crystal, space group, method, atomic volume [Å^3/atom], measured
ZrTe3O8, Ia-3, r²SCAN, 15.4, "volume 15.06 Å³/atom (293 K, diffraction)"
C54-titanium disilicide, -, rVV10, 14.3, volume 14.14 Å³/atom (diffraction)
TlAsSe2, "P2_1/c, monoclinic", rev-vdW-DF2, 27.7, "volume 27.29 Å³/atom (293 K, diffraction)"
terbium iron garnet (Tb3Fe5O12), -, BLYP, 12.5, volume 12.02 Å³/atom (diffraction)